film of SrV2O6(100) on SrF2(111), fit 2
functional: r2SCAN+rVV10
work of separation: 0.155 J/m²
shortest distance across: 2.66 Å
interface dipole: -0.0514 eV

P4/nmm SrHCl(001) on P63/mmc Li3P(10-11)
functional: r2SCAN+rVV10
work of separation: 0.542 J/m²
shortest distance across: 2.36 Å
interface dipole: 0.470 eV

cubic SrMnO3 in No. 221
functional: r2SCAN
volume: 10.9 Å³/atom
experiment: SrMnO3 (P63/mmc): volume 11.64 Å³/atom (diffraction)

film of Si2CN4(100) on Cu2HgSiTe4(110)
functional: r2SCAN+rVV10
work of separation: 0.443 J/m²
shortest distance across: 1.91 Å
interface dipole: 0.189 eV

HfLu on amorphous Al2O3
functional: r2SCAN
remark: a learned potential made the glass
work function of the parted electrode: 3.08 eV
unrelaxed work of separation: 4.12 J/m²

LaNi2(110)/CaTiO3(100)
functional: r2SCAN+rVV10 with HSE06 band edges
remark: this method failed a lab check: a barrier's change between two metals on one substrate
electron barrier: 0.204 eV
hole barrier: 3.72 eV

film of Cu(111) on triclinic HfZrO4(110) [baddeleyite (110)], fit 4
functional: r2SCAN+rVV10
shortest distance across: 1.99 Å
interface dipole: 1.60 eV

Fm-3m Pt(111) on Pnma BiCuS2(001)
functional: r2SCAN+rVV10 with HSE06 band edges
remark: this method failed a lab check: a barrier's change between two metals on one substrate
electron barrier: 0.236 eV
hole barrier: 0.966 eV